DFT results

crystal	symmetry	system	theory	computed direct gap E_g,dir [eV]	observed
orthorhombic SiSe2	Ibam	+1% biaxial strain in the (100) plane	HSE06@PBE	2.926	-
NbNO5	P4/nmm	-	HSE06@PBE	4.546	-
Na2Bi2SO3	Imm2	at 4 GPa	rev-vdW-DF2	1.556	-
cubic K2SiF6	Fm-3m	-0.8% uniaxial strain along [001]	BLYP	7.288	unstrained K2SiF6 (Fm-3m): optical gap = 9.6 eV (powder, 7.3 K, exciton peak in synchrotron VUV luminescence excitation spectrum)
Sn3S2Se4	R3	at 2 GPa	GW (G₀W₀@PBE)	1.213	-
GaAlO3	R3c	at 10 GPa	GW (G₀W₀@PBE)	6.807	GaAlO3 (alloy, R-3c): band gap = 6.45 eV (film, XPS energy-loss onset)
ordered InGa0.5Al0.5O3	R3	-	HSE06	3.864	-
CaMgBiF	P4/nmm	-	HSEsol	1.295	-
SrAl2SnO6	I-42m	-	HSEsol	2.378	-
TiSiN2O	Cc	-1% uniaxial strain along [001]	HSEsol	3.789	-
monoclinic Ba2BiTaO6	-	+1% biaxial strain in the (001) plane, other dimensions held	PBE0@PBE	4.441	Ba2BiTaO6 (R-3): band gap = 3.2 eV (film, 40 nm, optical absorption)
CdSnO2	P4mm	-	HSE06	1.802	-